Computed values

Compound & Symmetry & System & observed & Method & Remark & Calculated energy gap [eV] \\
\hline
Zr$_{8}$CN$_{2}$ & C2/m & - & - & SOGGA & - & 0.00 \\
Ge3Si & I-42d & (110) surface, 11.9 Å film, hydrogen-capped & - & HSE06 hybrid DFT & - & 1.54 \\
ScVO3 & R3c & - & - & r²SCAN-L & - & 0.00 \\
Zr$_{3}$NbAl$_{2}$C$_{2}$(11$\bar{2}$0) surface & P3m1 & 8.1 Å film & - & r2SCAN meta-GGA & - & 0.00 \\
CaLaInGa(110) surface & F$\bar{4}$3m & 8.0 Å film & - & HSE06 hybrid DFT & - & 0.00 \\
Ti5AuIn4 & P4/mmm & (101) surface, 11.7 Å film & - & HSE06 hybrid DFT & - & 0.00 \\
Sc$_{2}$Te$_{3}$ & C2/m & - & - & HSE06 hybrid DFT & - & 0.63 \\
CoNi$_{2}$Al$_{4}$ & R$\bar{3}$m & - & - & HSE06 hybrid DFT & - & 0.00 \\
Cu$_{3}$Al & P6$_{3}$/mmc & - & - & optB86b-vdW & - & 0.00 \\
ordered YTa$_{0.5}$Nb$_{0.5}$N$_{2}$O & Pm & - & - & rMGGAC & - & 2.78 \\
Ta3WMo2 & P4/mmm & (101) surface, 6.1 Å film & - & HSE06 hybrid DFT & - & 0.00 \\
VSi$_{2}$O$_{6}$(001) surface & C2/c & 10.0 Å film & - & HSE06 hybrid DFT & doubtful: the run may have ended in a false, metastable or unconverged electronic or spin state & 0.00 \\
Zr2TaSeS4Te & Cm & - & - & HSE06+D3(BJ) & - & 0.00 \\
Zr$_{6}$In$_{2}$N(111) surface & Fm$\bar{3}$m & 5.1 Å film & - & HSE06 hybrid DFT & - & 0.00 \\
ScMg$_{2}$Cu$_{2}$ & P$\bar{1}$ & - & - & DFT-LDA & - & 0.00 \\
TlFeSe$_{2}$ & C2/m & - & band gap 0.68 eV (electrical conductivity vs temperature) & optB88-vdW & not the ground state; doubtful & 0.00 \\
BiAlNi$_{2}$Ti$_{2}$ & No. 122 & - & - & HSE06 hybrid DFT & - & 0.68 \\
Sc$_{4}$Ag$_{2}$ZnGa(11$\bar{2}$0) surface & R$\bar{3}$m & 7.1 Å film & - & HISS & - & 0.00 \\
Y$_{2}$NiF$_{8}$(110) surface & C2/m & 5.5 Å film & - & HSE03 & - & 5.91 \\
WPt5Cu4 & P4/mmm & (110) surface, 5.9 Å film & - & HSE06 hybrid DFT & - & 0.00 \\
ordered Ga$_{0.2}$Al$_{0.8}$N & Immm & - & - & DD-RSH-CAM & - & 5.48 \\
TiIrGe(11$\bar{2}$0) surface & P$\bar{6}$m2 & 6.4 Å film & bulk TiIrGe (Pnma): band gap 0 eV (a metal, no gap) & HSEsol & - & 0.00 \\
ordered Ta$_{2}$Se$_{1.5}$S$_{1.5}$ & Pm & - & - & HSE06 hybrid DFT & - & 0.00 \\
TaNb$_{2}$Ge$_{2}$(100) surface & P4/mbm & 3.4 Å film & - & HSEsol & - & 0.00 \\